Calculated properties

The (110) surface of TaW2Mo2 (I4/mmm) (6.8 Å film) was studied in GGA-PBE, where its work function equals 4.7 eV.

The (100) face of pyrite PdSe₂ (9.5 Å thick layer) was studied in PW91, where its work function equals 4.8 eV. When PdSe2 (puckered pentagonal layered, Pbca) is measured, the work function is 4.88 eV (film, 20 layers, Kelvin probe force microscopy).

Within revPBE, the (111) face of face-centered cubic Pd (9.1 Å thick layer) is found to have a work function of 5.0 eV. When it is measured, the work function is 5.9 eV ((111) face).

Within GGA-PBEsol, the (101̄0) face of GaTa₂C MAX phase (P6₃/mmc) (5.4 Å thick layer) is found to have a work function of 4.4 eV.

The (100) surface of T′-La2CuO4 (I4/mmm) (8.0 Å film) was studied in GGA-PBEsol, where its work function equals 4.5 eV.

The (001) face of Al₃Y₂As₂ (C2/m) (7.0 Å thick layer) was studied in DFT-LDA, where its work function equals 3.8 eV.

The (100) face of NbScSi₂ (Pmn2₁) (5.5 Å thick layer) was studied in MS2, where its work function equals 3.8 eV.

The (0001) face of CrSi2-type TaGe₂ (11.2 Å thick layer) was studied in GGA-PBEsol, where its work function equals 4.4 eV.

Within GGA-PBE, the (111) face of Pb₃Y (Pm3̄m) (8.5 Å thick layer) is found to have a work function of 3.7 eV.

A (110) film of TiN (about 8 Å thick, with Ta for the outermost Ti) was studied in GGA-PBE, where its work function equals 4.1 eV.

Within GGA-PBEsol, As substituting for Te (site 1 of 3) in a sheet of Hf2ZrSe3Te3 (16.7% As) is found to have a work function of 5.3 eV.

A (010) film of WMoSi4 (about 8 Å thick ({001} on the underlying tetragonal axes), with As for the outermost Si) was studied in RPBE (remark: doubtful), where its work function equals 4.7 eV.

Within AM05, the (112̄0) face of VLiO₂ (R3̄m) (4.1 Å thick layer) is found to have a work function of 2.8 eV.

The (110) surface of NiRu (P4/mmm) (9.0 Å film) was studied in r²SCAN, where its work function equals 4.9 eV.

The (010) surface of Pd7Se2 (P21/c) (8.0 Å film) was studied in GGA-PBEsol, where its work function equals 5.0 eV.

The (112̄0) face of NbZrBSi (R3m) (5.1 Å thick layer) was studied in RPBE, where its work function equals 3.8 eV.

Within GGA-PBE, the (001) face of ε-FeSi (P2₁3) (6.7 Å thick layer) (remark: doubtful) is found to have a work function of 4.6 eV.

Within GGA-PBEsol, the (110) face of rock salt LaP (12.7 Å thick layer) is found to have a work function of 3.3 eV.

Within BLYP, the (100) surface of monoclinic CoGe (C2/m) (11.6 Å film) is found to have a work function of 4.2 eV.

The (101) face of NiMo (P4/mmm) (10.7 Å thick layer) was studied in vdW-DF-cx, where its work function equals 4.8 eV.

Within GGA-PBE, the (111) face of antifluorite Rh₂P (19.0 Å thick layer) is found to have a work function of 4.6 eV.

Within r²SCAN, the (112̄0) face of NiPdCo (P3m1) (6.5 Å thick layer) is found to have a work function of 4.5 eV.

Within GGA-PBE, the (101) face of Ni₂B (I4/mcm) (8.0 Å thick layer) is found to have a work function of 4.9 eV.

Within GGA-PBEsol, the (100) face of Sn₂CuZr (P4/nmm) (8.3 Å thick layer) is found to have a work function of 4.3 eV.

Within GGA-PBE, the (100) face of α-ThSi2-type LaSi₂ (8.5 Å thick layer) is found to have a work function of 3.5 eV.

The (112̄0) face of Sn₂SSe (R3̄m) (6.2 Å thick layer) was studied in GGA-PBEsol, where its work function equals 4.2 eV.

The (110) face of SnAgAu₂ (Cmcm) (10.2 Å thick layer) was studied in optB86b-vdW (remark: doubtful), where its work function equals 4.8 eV.

A free-standing 2D crystal of VHfSe₂Te₂ (Pm) (1 ML) was studied in GGA-PBE (remark: doubtful), where its work function equals 5.1 eV.

Within r²SCAN, the (111) face of δ-TiH₂ (10.2 Å thick layer) is found to have a work function of 4.1 eV.

Within GGA-PBEsol, the (110) surface of HfTa2C3 (I4/mmm) (9.0 Å film) is found to have a work function of 3.4 eV.

Within GGA-PBEsol, the (110) face of NiCoBeGe (F4̄3m) (7.7 Å thick layer) is found to have a work function of 5.0 eV.

Within GGA-PBEsol, the (100) face of GaSb (I4̄m2) (16.3 Å thick layer) is found to have a work function of 4.3 eV. When GaSb (F-43m) is measured, the work function is 4 eV (single crystal, (100) face, p-type).